Calculated properties

compound; space group; system; measured; method; remark; calculated E_g (direct) [eV]
Ba3HfSn2O9; Cmmm; -; -; DFT-PBEsol; -; 2.440
half-Heusler LiMgP; -; under uniaxial strain of +1% in the [110] direction; -; DFT-PBEsol; -; 2.375
gamma-CuI; F-43m; -; band gap 3.0 eV; PBE+D3; -; 1.534
YInN2; P21/m; +3% biaxial strain in the (010) plane, other dimensions held; -; DFT-PBE; -; 0.323
zinc-blende ZnS; F-43m; -1% uniaxial strain along [111]; unstrained ZnS (zinc-blende, F-43m): band gap 3.67 eV (298 K, direct, optical absorption); rSCAN; -; 2.681
Pb3GeTeSe3; Cm; -; -; optB88-vdW; -; 0.268
scheelite-type CaMoO4; I4_1/a; (001)-plane biaxial strain: -1.5%; unstrained CaMoO4 (I41/a): band gap 3.87 eV (powder, optical band gap); HSE06@PBE; -; 5.270
Ga3PAs2; P3m1; -; -; PBE0; -; 2.083
Bi2Te3; -; two-dimensional crystal; -; PBE+D3; -; 1.282
Cs3LuCl3Br3; R3m; pressurized to 1.5 GPa; -; DFT-PBEsol; -; 4.481
zinc-blende AlP; F-43m; +0.8% biaxial strain in the (110) plane; unstrained AlP (F-43m): smallest direct gap 3.62 eV (experimental value from Madelung's handbook); GLLB-SC; -; 4.424
Cs2RbInF6; Fm-3m; under uniaxial strain of -1.5% in the [111] direction; -; DFT-PBEsol; -; 5.656
LaScAl2O6; R32; -; -; GW (G₀W₀@PBE); -; 6.037
h-BN; P63/mmc; -; BN (hexagonal (layered), P63/mmc): smallest direct gap 6.42 eV (film, 300 K, photocurrent excitation spectroscopy); DFT-PBE; -; 3.593
NaCl-type LaN; -; +3% (001) biaxial strain, out-of-plane dimension fixed; -; DFT-HSE06; doubtful: the step to a band edge, which was taken from another method's bands, may not hold here; 0.879
CsNaPb2Br6; P4/mmm; -; -; HSEsol; -; 2.163